We ran evGW0@r2SCAN on neutral antisite Cd on the Hg sublattice in Cd<sub>2</sub>HgSeTe<sub>2</sub> [Cm, #8] (cell size N<sub>atoms</sub> = 36) and found that its computed largest eigenvalue gap in the neighborhood of the Fermi level is 0.779 eV and its computed energy gap between occupied and unoccupied states is 0.779 eV.
We ran GGA-PBEsol on Sb incorporated on the Bi sublattice (site 1 of 2) in NaScBi<sub>2</sub>O<sub>6</sub> [R3, #146] (substituted fraction x = 1/8) and found that its computed largest eigenvalue gap in the neighborhood of the Fermi level is 0.849 eV and its computed energy gap between occupied and unoccupied states is 0.849 eV.
When F incorporated on the S sublattice (site 3 of 4) in 8H-zinc sulfide (12.5% F-doped) is calculated with HSE, the computed largest eigenvalue gap in the neighborhood of the Fermi level is 1.102 eV and the computed energy gap between occupied and unoccupied states is 0.000 eV. When undoped ZnS (8H, P63mc) is measured, the band gap is 3.83 eV.
When HfSn<sub>3</sub>S<sub>5</sub>Se<sub>3</sub> [Pm, #6] is calculated with rVV10, the computed largest eigenvalue gap in the neighborhood of the Fermi level is 0.231 eV and the computed energy gap between occupied and unoccupied states is 0.231 eV.
When a neutral O vacancy in RbMnO<sub>6</sub>I [P312, #149] (cell size N<sub>atoms</sub> = 27) is calculated with HSE, the computed largest eigenvalue gap in the neighborhood of the Fermi level is 1.973 eV, the computed energy gap between occupied and unoccupied states is 1.973 eV, the net μ<sub>spin</sub> per cell is 9 Bohr magnetons and the maximum local spin moment is 2.957 Bohr magnetons.
We ran r2SCAN+rVV10 on a neutral native Sb interstitial in B<sub>4</sub>P<sub>3</sub>Sb [Amm2, #38] (cell size N<sub>atoms</sub> = 64) (remark: doubtful: the moment doesn't fit the electron count, so bands are partly filled on this k-mesh) and found that its computed largest eigenvalue gap in the neighborhood of the Fermi level is 0.528 eV and its computed energy gap between occupied and unoccupied states is 0.000 eV.
We ran GGA-PBEsol on Na incorporated on the Sn sublattice in LN-type zinc metastannate (substituted fraction x = 1/8) and found that its computed largest eigenvalue gap in the neighborhood of the Fermi level is 1.290 eV and its computed energy gap between occupied and unoccupied states is 0.000 eV. As measured, undoped ZnSnO3 (R3c) has a band gap of 3.4 eV.
When thallium carbodiimide (Tl<sub>2</sub>CN<sub>2</sub>) [P-1, #2] is calculated with HSE, the computed largest eigenvalue gap in the neighborhood of the Fermi level is 2.353 eV and the computed energy gap between occupied and unoccupied states is 2.353 eV.
When K incorporated on the Cs sublattice (18-fold site) in Cs<sub>2</sub>PdBi<sub>2</sub> [C2/c, #15] (substituted fraction x = 1/12) is calculated with GGA-PBEsol, the computed largest eigenvalue gap in the neighborhood of the Fermi level is 0.496 eV and the computed energy gap between occupied and unoccupied states is 0.496 eV.
When Cs2Se2O5 [P1] is calculated with r²SCAN, the computed largest eigenvalue gap in the neighborhood of the Fermi level is 4.142 eV and the computed energy gap between occupied and unoccupied states is 4.142 eV.
We ran HSEsol on Ge incorporated on the Sn sublattice (next to 5 Se and 1 Te) in Sn<sub>2</sub>Se<sub>3</sub>Te [Pm, #6] (substituted fraction x = 1/8) and found that its computed largest eigenvalue gap in the neighborhood of the Fermi level is 0.209 eV and its computed energy gap between occupied and unoccupied states is 0.209 eV.
We ran HSE06+D3(BJ) on a neutral Te-on-S antisite in InGaSTe [P-6m2] (32-atom cell) and found that its computed largest eigenvalue gap in the neighborhood of the Fermi level is 0.262 eV and its computed energy gap between occupied and unoccupied states is 0.262 eV.
When Sn5PbSiO8 [Imm2] (far pair) is calculated with HSE, the computed largest eigenvalue gap in the neighborhood of the Fermi level is 2.192 eV and the computed energy gap between occupied and unoccupied states is 2.192 eV.
When an isolated sheet of ZrTiSnS<sub>6</sub> is calculated with GGA-PBEsol, the computed largest eigenvalue gap in the neighborhood of the Fermi level is 0.472 eV and the computed energy gap between occupied and unoccupied states is 0.472 eV.
We ran HSE on a neutral S vacancy (site 2 of 2) in Sn<sub>4</sub>S<sub>6</sub>SeTe [R3m, #160] (cell size N<sub>atoms</sub> = 24) and found that its computed largest eigenvalue gap in the neighborhood of the Fermi level is 0.317 eV and its computed energy gap between occupied and unoccupied states is 0.317 eV.
When a neutral Te vacancy (site 3 of 6) in Mg3Cd2HgTe6 [Cm] (36-atom cell) is calculated with M06-2X, the computed largest eigenvalue gap in the neighborhood of the Fermi level is 3.912 eV and the computed energy gap between occupied and unoccupied states is 3.912 eV.
When Ge incorporated on the Mg sublattice (4-fold site) in hexagonal magnesium boron nitride (substituted fraction x = 1/24) is calculated with HSE, the computed largest eigenvalue gap in the neighborhood of the Fermi level is 1.273 eV and the computed energy gap between occupied and unoccupied states is 1.273 eV.
We ran HSE on a neutral Te vacancy (site 3 of 3) in WMoSeTe<sub>3</sub> [Pmm2, #25] (cell size N<sub>atoms</sub> = 24) and found that its computed largest eigenvalue gap in the neighborhood of the Fermi level is 0.649 eV and its computed energy gap between occupied and unoccupied states is 0.649 eV.
We ran DD-r2SCANH on a neutral Li vacancy (site 2 of 3) in Li3RuO4 [P2/c] (32-atom cell) and found that its computed largest eigenvalue gap in the neighborhood of the Fermi level is 1.199 eV, its computed energy gap between occupied and unoccupied states is 1.199 eV, its net μ<sub>spin</sub> per cell is 1 Bohr magnetons and its maximum local spin moment is 1.711 Bohr magnetons.
We ran DD-RSH-CAM on Mn substituting for Ti in Ruddlesden-Popper Sr2TiO4 [I4/mmm] (1 in 5) and found that its computed largest eigenvalue gap in the neighborhood of the Fermi level is 4.927 eV, its computed energy gap between occupied and unoccupied states is 4.927 eV and its net μ<sub>spin</sub> per cell is 3 Bohr magnetons. In experiments on undoped Sr2TiO4 (I4/mmm), the band gap is 3.52 eV (powder, 295 K, diffuse reflectance).
We ran r²SCAN on a neutral S vacancy (next to 1 La, 2 Na and 3 Sr) in NaSr<sub>2</sub>LaS<sub>4</sub> [P2/m, #10] (cell size N<sub>atoms</sub> = 32) (remark: doubtful: the moment doesn't fit the electron count, so bands are partly filled on this k-mesh) and found that its computed largest eigenvalue gap in the neighborhood of the Fermi level is 1.737 eV and its computed energy gap between occupied and unoccupied states is 0.000 eV.
We ran rVV10 on ZnAl4GeN6 [Cm] and found that its computed largest eigenvalue gap in the neighborhood of the Fermi level is 2.945 eV and its computed energy gap between occupied and unoccupied states is 2.945 eV.
We ran r²SCAN on a neutral As vacancy in AsNbO4 [P21] (24-atom cell) and found that its computed largest eigenvalue gap in the neighborhood of the Fermi level is 2.000 eV and its computed energy gap between occupied and unoccupied states is 0.755 eV.
When a neutral O vacancy (site 4 of 6) in Rb<sub>3</sub>VCO<sub>8</sub> [Cm, #8] (cell size N<sub>atoms</sub> = 26) is calculated with DD-RSH-CAM, the computed largest eigenvalue gap in the neighborhood of the Fermi level is 5.357 eV and the computed energy gap between occupied and unoccupied states is 5.357 eV.